Calculated properties

With GW (G₀W₀@PBEsol), we obtain for ordered Ge0.5Si0.5O2 (Cmmm, orthorhombic) ((001) biaxial strain, ε = +1%) a theoretical smallest direct gap of 5.403 eV.

Calculations on ordered AlAs0.25Sb0.75 (Cm, monoclinic) with GGA-PBEsol yield a lattice constant a of 14.17 Å, a lattice constant b of 4.280 Å, a lattice constant c of 7.402 Å, a density of 4.119 g/cm³, a mean distance to the nearest neighbour of 2.569 Å and a β of the conventional cell of 100.1 °.

With TPSS, we obtain for SrAl2HfO6 (R32) (remark: doubtful) a hole mass (harmonic mean over directions) of 1.918 m_e.

Calculations on Ag3AuIn4N4I4 (C2, monoclinic) (under uniaxial strain of +2.4% in the [010] direction, other dimensions fixed) with PET-OMat-S (machine-learned potential) yield an energy relative to the unstrained cell of 2.346 meV/atom and a uniaxial stress, positive in tension of 1.226 GPa.

With PET-OMat-S (machine-learned potential), we obtain for ZnAsS (Pnma, orthorhombic) an energy of formation of -0.30 eV per atom.

With PET-OMat-S (machine-learned potential), we obtain for TaWCo6 (P-6m2, hexagonal) a bulk modulus of 243 GPa.

Calculations on ordered Li4Si0.5Ge0.5O4 (Amm2, orthorhombic) (-0.5% axial strain in the [010] direction) with PBE+D3 (remark: doubtful) yield a hole mass (harmonic mean over directions) of 2.977 m_e.

Calculations on CaC6 (Pm-3m, cubic) with r2SCAN meta-GGA yield an energy of formation of 1.99 eV per atom.

When Si3N4 (P63/m) is measured, the electronic permittivity is 4. With GGA-PBEsol, we obtain for beta-trisilicon tetranitride (P63/m, hexagonal) a lowest optical phonon at the zone centre (negative if imaginary) of 174.2 cm⁻¹ and a mean electronic relative permittivity of 4.307.

Calculations on Fe4CoNi5 (P4/mmm, tetragonal) with EAM (force field) yield a volume of 11.3 Å³ per atom.

Experimentally, YNbO4 (C2/c) has a density of 5.52 g/cm³. With r2SCAN meta-GGA, we obtain for yttrium orthoniobate (P-4m2, tetragonal) a lattice constant a of 3.571 Å, a lattice constant c of 5.395 Å, a density of 5.934 g/cm³ and a mean distance to the nearest neighbour of 2.093 Å.

Calculations on disilver selenide (Fm-3m, cubic) ((001) biaxial strain, ε = +1.2%) with PET-OMAD-S (machine-learned potential) (remark: without LO-TO splitting) yield a top optical phonon of 89 cm⁻¹.

Calculations on ScTi2FeO6 (R3, rhombohedral) with r2SCAN meta-GGA yield a density of states within about 0.2 eV of the Fermi level of 0.230 states/eV per atom, a spin polarisation near the Fermi level of -99.94 % and a largest spin moment on one atom of 3.629 μB.

With GGA-PBE, we obtain for ZnPdO2 (Pmna, orthorhombic) ((010) biaxial strain, ε = +1%) a mean electron mass of 0.50 electron masses.

With rev-vdW-DF2, we obtain for Sn2SbS2Cl3 (Cmc21, orthorhombic) a hole mass (harmonic mean over directions) of 1.918 m_e.

With GGA-PBE, we obtain for MnFeCo3Pd3 (P4mm, tetragonal) a theoretical band gap of 0.00 eV.

With GGA-PBE, we obtain for Ba2TiRuO6 (P4/mmm, tetragonal) ((100) biaxial strain, ε = +1.5%) a density of states within about 0.2 eV of the Fermi level of 0.382 states/eV per atom, a spin polarisation near the Fermi level of 16.98 %, an energy relative to the unstrained cell of 4.423 meV/atom and a mean in-plane stress, positive in tension of 3.704 GPa.

With DFT-LDA, we obtain for iron palladium (R-3m, rhombohedral) ((10-10) biaxial strain, ε = -1%) a theoretical band gap of 0.00 eV.

With DFT-LDA, we obtain for iron difluoride (P42/mnm, tetragonal) (+1% axial strain in the [110] direction) (remark: not the ground state) a theoretical band gap of 0.00 eV.

Calculations on copper(I) gallium oxide (P3m1, trigonal) with revPBE yield a mean Fermi velocity of 1.309 10⁵ m/s and a largest spin moment on one atom of 0.030 μB.

Calculations on alpha-cesium monoantimonide (P212121, orthorhombic) with r2SCAN meta-GGA yield an energy of formation of -0.61 eV per atom.

Calculations on B4N3P (Pmm2, orthorhombic) with PBE+D3(BJ) yield a lattice constant a of 2.671 Å, a lattice constant b of 6.612 Å, a lattice constant c of 4.727 Å, a density of 2.312 g/cm³ and a mean distance to the nearest neighbour of 1.513 Å.

With CHGNet 0.3.0+D3(BJ) (machine-learned potential), we obtain for ZrPtS2Se2 (C2/m) (+0.5% biaxial strain in the (100) plane) an energy relative to the unstrained cell of 0.200 meV/atom and a mean in-plane stress, positive in tension of 0.276 GPa.

With GGA-PBE, we obtain for Y4Ni9Ge5 (R-3m, rhombohedral) a net moment of 0.00 μB per atom.

With GGA-PBEsol, we obtain for sodium indate (R-3m, rhombohedral) ((0001) biaxial strain, ε = +0.8%) a volume of 12.6 Å³ per atom.

With GGA-PBE, we obtain for LiAlHf2O6 (Pmm2, orthorhombic) a volume of 12.9 Å³ per atom.

Experiment gives unstrained In0.5Ga0.5P (alloy) a band gap of 1.99 eV (13 K, direct). Calculations on ordered In0.5Ga0.5P (P3m1, trigonal) (sheared by +3% between the [11-20] and [1-100] axes) with HSE06@PBE yield a theoretical band gap of 1.30 eV.

With DFT-LDA, we obtain for HfMoSi2 (Pmm2, orthorhombic) a bulk modulus of 175 GPa.

With GGA-PBEsol, we obtain for a nanosheet of ScVTe10 (isotropic in-plane strain of +1.6%) a net moment of 0.06 μB per atom.

With PET-OMAD-S (machine-learned potential), we obtain for ordered PbZr0.5Hf0.5O3 (P4/mmm, tetragonal) (under 6 GPa pressure) a volume of 13.6 Å³ per atom.

Calculations on glaserite K1.5Na0.5SO4 with SevenNet-0+D3(BJ) (machine-learned potential) yield a shear modulus (Hill average) of 20.96 GPa, a Young's modulus (Hill average) of 52.84 GPa, an elastic constant C11 of 68.57 GPa, an elastic constant C12 of 27.35 GPa, an elastic constant C13 of 15.32 GPa and an elastic constant C33 of 77.35 GPa.

Calculations on a nanosheet of lithium tetrachlorogallate with PBE+D3(BJ) yield a theoretical smallest direct gap of 3.351 eV.